Simulation summary

compound; symmetry; case; theory; remark; result; observed
Ge11PbSi2; #160; -; SOGGA; -; average DOS within approximately ±0.4 eV of the Fermi level 0.115 states/eV per atom; -
L12 AuTi3; -; -; PBEsol; without LO-TO splitting; top zone-centre optical mode 268 cm^-1; -
P2S3; #62; -; HSE06+D3(BJ); doubtful; "reflectance (589 nm) 38.08 %; RI at 589 nm 4.178; k (589 nm) 0.425"; -
CoFe4Ni15; #123; -; MACE-MPA-0 (machine-learned potential); -; volume per atom 11 Å^3/atom; -
CrFeO6Sr4; #12; uniaxial strain ε = +1.6% along [001]; vdW-DF2; doubtful; "strain-induced change in total energy 0.280 meV/atom; longitudinal stress in uniaxial tension (+) or compression (−) 0.936 GPa"; -
LaMn2SiN; Cmcm; -; r²SCAN; -; maximum site-projected spin moment 3.470 μB; -
HfSe10Sn4; #164; uniaxial strain ε = -4.5% along [1-100]; LDA; -; theoretical band-gap energy 0.0 eV; -
C7H8Cl2O4; #5; -; LDA; -; theoretical band-gap energy 3.4 eV; -
In2AlTeSe2; Cm; -2% biaxial strain in the (001) plane; LDA; -; conduction-band effective mass 0.14 m_0; -
AgCuGa2Mn4; #6; -; HSE06; doubtful: the run may have ended in a false, metastable or unconverged electronic or spin state; average DOS within approximately ±0.2 eV of the Fermi level 0.380 states/eV per atom; -
NiWAs2; P63/mmc; on the lattice of NiWP2; PBEsol; -; "elastic constant C33 498.5 GPa; elastic constant C44 225.6 GPa; Poisson's ratio (Voigt–Reuss–Hill average) 0.323; polycrystalline longitudinal sound velocity 6.301 km/s; polycrystalline transverse sound velocity 3.224 km/s; Debye temperature (elastic) 454.9 K"; -
CaNi3Si2; #191; biaxial ε∥ = -2%, (10-10) plane; OFR2; -; average DOS within approximately ±0.2 eV of the Fermi level 0.598 states/eV per atom; -
Al4Ni3Ru2W; #99; -; LDA; doubtful: it includes the strain energy of another functional's geometry; enthalpy of formation -0.5 eV per atom; -
BeTe7Zn6; #146; -; r²SCAN-L; -; conduction-band effective mass 0.13 m_0; -
HgInTeI; P3m1; +1.6% biaxial strain in the (0001) plane, other dimensions held; r²SCAN+D3(BJ); -; conduction-band effective mass 0.14 m_0; -
PdPtTa6; #200; -; BEEF-vdW; -; volume per atom 18 Å^3/atom; -
Al6NiRhW4; #164; -; r²SCAN; -; enthalpy of formation -0.3 eV per atom; -
P3S2Te2; #12; -; PET-MAD-S 1.6 (machine-learned potential); -; enthalpy of formation 0.2 eV per atom; -
O2Y2Zr; #139; -; PBEsol; -; "average DOS within approximately ±0.2 eV of the Fermi level 0.995 states/eV per atom; polycrystalline shear modulus in the Voigt-Reuss-Hill approximation 32.06 GPa; isotropic Young's modulus in the Voigt–Reuss–Hill (VRH) scheme 81.49 GPa; elastic constant C11 119.8 GPa; elastic constant C12 63.14 GPa; elastic constant C13 33.66 GPa"; -
La2O7Pd2; #227; cell parameters taken from La2Ni2O7; HSE06; -; theoretical lowest direct band-gap energy E_dir 2.856 eV; -
C10H10Cl6IN2P; C2/m; -; PET-MAD-S 1.6+D3(BJ) (machine-learned potential); -; enthalpy of formation -0.2 eV per atom; -
ordered W0.5Mo0.5S2; #38; -; HSE06; -; theoretical lowest direct band-gap energy E_dir 2.150 eV; W0.5Mo0.5S2 (alloy, 2H, P63/mmc): smallest direct gap = 1.94 eV (80 K, reflectance spectroscopy)
C9H8BrNO2; P-1; at 8 GPa; r²SCAN+D4; -; volume per atom 8 Å^3/atom; C9H8BrNO2 (P-1) at ambient pressure: volume = 11.08 Å³/atom (296 K, diffraction)
C3H5ClN2Se; #14; -; HSE06+D3; -; theoretical band-gap energy 5.2 eV; -